Simulation summary

strontium hafnium zirconium oxide (Sr2HfZrO6) in P4/mmm by SevenNet-0 (machine-learned potential) -> volume 14 Å3/atom
gold bismuth tin antimonide (Au2Bi2SnSb) in Pmm2 by DFT-PBE -> volume 28 Å3/atom
FeSi-type cobalt monosilicide by DFT-PBE -> volume 11 Å3/atom
elemental silicon clathrate VIII by DFT (LDA) -> volume 22 Å3/atom; vs expt.: Si (Fd-3m): volume 20.02 Å³/atom (diffraction)